Calculated properties

1. tetragonal Zr<sub>4</sub>AuCu [I422, #97]: HSE06 density of electronic states g(E) within roughly 0.2 eV on either side of the Fermi level 1.072 states/eV per atom, elastic stiffness constant C<sub>11</sub> 142.3 GPa, elastic stiffness constant C<sub>12</sub> 119.8 GPa, elastic stiffness constant C<sub>13</sub> 101.7 GPa, elastic stiffness constant C<sub>33</sub> 148.4 GPa, elastic stiffness constant C<sub>44</sub> 0.95 GPa
2. Ga3PAsSb [Cm]: PBEsol atomic volume 23.6 Å3/atom
3. cubic Sr<sub>6</sub>ZrO<sub>8</sub> [Fm-3m, #225], at 8 gigapascals: PBEsol wavenumber of the lowest-lying optical phonon at the Brillouin zone centre (negative if imaginary) 72.49 1/cm, average lattice thermal conductivity at 300 K 8.006 W/m-K, isotopically pure lattice thermal conductivity κ<sub>pure</sub> at 300 K, averaged over x, y and z 8.039 W/m-K
4. triclinic AlGaNP [P1, #1], uniaxial strain ∥ [100]: +2.25%, transverse dimensions constant: r2SCAN mean nearest-neighbour distance 2.056 Å, shortest center-to-vertex distance in the P coordination polyhedron 2.255 Å, maximum distance from P to its first-shell neighbors 2.367 Å
5. monoclinic BaZrAsPO<sub>8</sub> [Cm, #8]: PBEsol (remark: doubtful: the cell and its end members may not have kept one structure) energy relative to the composition-weighted average of BaZrAs<sub>2</sub>O<sub>8</sub> and BaZrP<sub>2</sub>O<sub>8</sub> in their C2/m forms 3.089 meV/atom
6. monoclinic Rb<sub>2</sub>K<sub>2</sub>AuICl<sub>2</sub> [P2/m, #10]: SOGGA average ε<sub>∞</sub> 2.867, directionally averaged long-wavelength refractive index 1.693
7. rhombohedral LuMgPO [R-3m, #166]: PBEsol+D3(BJ) effective mass of electrons 0.33 m_0
8. orthorhombic BaTiMnAs<sub>2</sub>O [Pmmm, #47]: r2SCAN density of electronic states g(E) within roughly 0.2 eV on either side of the Fermi level 0.454 states/eV per atom, spin polarisation near the Fermi level -5.87 %, largest local spin magnetic moment μ<sub>spin</sub> 3.606 Bohr magnetons
9. tetragonal AgInAt<sub>4</sub> [I-4, #82], -0.8% biaxial strain parallel to (001): r²SCAN0+SOC calculated band gap 2.04 eV
10. C15 TiCo<sub>2</sub> [Fd-3m, #227], +3% biaxial strain parallel to (110): MEAM (force field) atomic volume 12.6 Å3/atom [measured: unstrained TiCo2 (Fd-3m): volume 12.55 Å³/atom (diffraction)]
11. monoclinic NaNiO<sub>2</sub> (sodium nickel dioxide) [P2<sub>1</sub>/c, #14], +1.5% shear, axes [100] and [010]: r²SCAN+rVV10 magnetic moment per atom 0.25 μ_B/atom
12. rhombohedral CdHgZn<sub>3</sub>Se<sub>5</sub> [R3m, #160]: PET-OMAD-S (machine-learned potential) (remark: without LO-TO splitting) highest optical phonon frequency at Γ 233 1/cm
13. CdSc2O4 [Fd-3m]: LDA atomic volume 12.6 Å3/atom
14. rhombohedral SnSe<sub>2</sub> (stannic selenide) [R-3m, #166]: rVV10 atomic volume 27.6 Å3/atom [measured: SnSe2 (P-3m1): volume 25.64 Å³/atom (diffraction)]
15. orthorhombic Ta<sub>2</sub>Nb<sub>2</sub>CN [Imm2, #44], in the unit cell of Ta<sub>2</sub>Mo<sub>2</sub>CN: r²SCAN+SOC density of electronic states g(E) within roughly 0.2 eV on either side of the Fermi level 0.691 states/eV per atom
16. Cu2GaAl2 [P-3m1]: r2SCAN c-axis resistivity scaling figure of merit (ρ<sub>0λ</sub>) 15.75 10⁻¹⁶ Ω m²
17. rhombohedral Sr<sub>2</sub>BiSbO<sub>6</sub> [R-3, #148]: r2SCAN harmonic average of the effective mass of holes over crystal directions 1.058 m_0, Γ-point frequency of the computational cell's topmost phonon branch 683.8 1/cm
18. monoclinic KAuS<sub>3</sub> [C2/c, #15]: HSE06 calculated band gap 2.74 eV
19. Mg3Sc4Al [P4/mmm]: r2SCAN resistivity ρ at 300 K 40.3 μΩ cm
20. orthorhombic BaCaHf<sub>2</sub>O<sub>6</sub> [Imm2, #44]: r2SCAN atomic volume 13.7 Å3/atom
21. rhombohedral TaIrPtAl [R3m, #160], in the unit cell of TaIrCoAl: r2SCAN density of electronic states g(E) within roughly 0.4 eV on either side of the Fermi level 0.760 states/eV per atom, Γ-point frequency of the computational cell's topmost phonon branch 311.5 1/cm
22. triclinic Ta<sub>8</sub>ZrNb [P-1, #2]: BEEF-vdW atomic volume 18.8 Å3/atom
23. cubic LiAg<sub>3</sub>ZrSe<sub>4</sub> [P-43m, #215]: LDA+U harmonic average of the effective mass of holes over crystal directions 0.535 m_0, Hill shear modulus 16.43 GPa, E<sub>Hill</sub> 43.44 GPa, elastic stiffness constant C<sub>11</sub> 72.38 GPa, elastic stiffness constant C<sub>12</sub> 24.90 GPa
24. tetragonal Au<sub>2</sub>Pd [I4/mmm, #139]: HSE06 (remark: doubtful: it includes the strain energy of another functional's geometry) heat of formation -0.10 eV atom⁻¹
25. Mg2Cd3S2Te3 [Imm2]: r2SCAN (remark: without LO-TO splitting) highest optical phonon frequency at Γ 339 1/cm
26. monoclinic MgBeSe<sub>2</sub> [Cm, #8]: r2SCAN heat of formation -1.15 eV atom⁻¹
27. tetragonal Cu<sub>2</sub>GaIn<sub>3</sub> [P-4m2, #115]: r2SCAN heat of formation -0.05 eV atom⁻¹
28. B19 NbPt, uniaxial strain ∥ [001]: +1.6%: r²SCAN+D3(BJ) density of electronic states g(E) within roughly 0.2 eV on either side of the Fermi level 0.821 states/eV per atom, Fermi-surface average of v<sub>F</sub> 4.225 10⁵ m/s, strain-induced change in total energy 4.196 meV/atom, σ<sub>uniaxial</sub> (tensile > 0) 5.180 GPa
29. MgZrRuRh [F-43m]: r2SCAN heat of formation -0.60 eV atom⁻¹
30. tetragonal CdTl<sub>2</sub>SiSe<sub>4</sub> [I-42m, #121]: PET-OMat-S (machine-learned potential) Hill shear modulus 7.59 GPa, E<sub>Hill</sub> 20.56 GPa, elastic stiffness constant C<sub>11</sub> 34.96 GPa, elastic stiffness constant C<sub>12</sub> 15.17 GPa, elastic stiffness constant C<sub>13</sub> 13.09 GPa, elastic stiffness constant C<sub>33</sub> 67.42 GPa
31. zinc blende cadmium(II) sulfide [F-43m, #216]: AM05 calculated band gap 1.26 eV [measured: band gap 2.42 eV (sphalerite, 298 K)]
32. tetragonal LuScZnIn [I4/mmm, #139], -1.5% biaxial strain parallel to (110): PET-MAD-S 1.6 (machine-learned potential) atomic volume 21.3 Å3/atom